rev-vdW-DF2 gives HgCdOCl2 (P3m1) an exfoliation energy per unit area of 12.8 meV Å⁻² and a monolayer electron affinity of 5.77 eV. GGA-PBE gives Mg2FeCo3 (P6_3/mmc) a density ρ of 5.79 g/cc, an E_compound − E_competing phases of 13 meV per atom, a cohesive energy (E_coh) of 3.85 eV per atom and a total DOS at the Fermi energy of 0.93 per eV per atom. r²SCAN gives YTi2Ga4 (I4/mmm) a magnetization M of 0.0 μB per atom. r²SCAN gives NaH2Cl (P63/mmc) a magnetization M of 0.0 μB per atom. r2SCAN+U gives UVF6 (Fm-3m) a density ρ of 4.35 g/cc. GGA-PBE gives GdPb3 (Pm-3m) a density ρ of 10.91 g/cc, an E_compound − E_competing phases of -24 meV per atom, a cohesive energy (E_coh) of 3.47 eV per atom and a total DOS at the Fermi energy of 0.92 per eV per atom. r2SCAN+U gives ZnCoO2 (Pmc2_1) a ΔEf of -1.5 eV per atom. r²SCAN gives U3Si2C2 (I4/mmm) a ΔEf of -0.4 eV per atom. r²SCAN predicts that VFeCoBe (P4/nmm) has a magnetization M of 0.0 μB per atom. HSE predicts that MoTe2 (P-6m2) has a calculated VBM–CBM gap of 1.5 eV. Measurements on MoTe2 (2H, P63/mmc) find a band gap of 1.0 eV. r2SCAN+rVV10 predicts that RbVBr3 (P6_3/mmc) has a magnetization M of 0.0 μB per atom. r²SCAN gives Th2C (Pmmn) a density ρ of 10.96 g/cc, a cohesive energy (E_coh) of 6.77 eV per atom and a total DOS at the Fermi energy of 0.775 per eV per atom.